Calculated properties

MACE-MPA-0 (machine-learned potential) run on CsAgO2 [C2/c] finished: average volume per atom = 26 Å³/atom
HSE06+D3(BJ) run on InTe [P-1] finished: average volume per atom = 29 Å³/atom; vs measured: InTe (Fm-3m): volume 29.22 Å³/atom (diffraction)
optB86b-vdW run on Cu1 Zr3 [P4/mmm] finished: average volume per atom = 20 Å³/atom
MACE-MPA-0 (machine-learned potential) run on moganite (SiO2) [C2/c] finished: average volume per atom = 14 Å³/atom; vs measured: volume 12.67 Å³/atom (298 K, diffraction)
DFT-HSE06 run on Pb3 Se4 Sn1 [R3̄m] finished: average volume per atom = 29 Å³/atom
r²SCAN+rVV10 run on In2S3 [C2/m] finished: average volume per atom = 23 Å³/atom; vs measured: In2S3 (R-3c): volume 21.83 Å³/atom (diffraction)
DFT-r2SCAN run on Pd1 Ru1 Sc2 [P4/mmm] finished: average volume per atom = 17 Å³/atom
r²SCAN+rVV10 run on Al4 Ge2 La1 Ni1 [R3̄m], (0001) plane strained biaxially by +1% finished: average volume per atom = 20 Å³/atom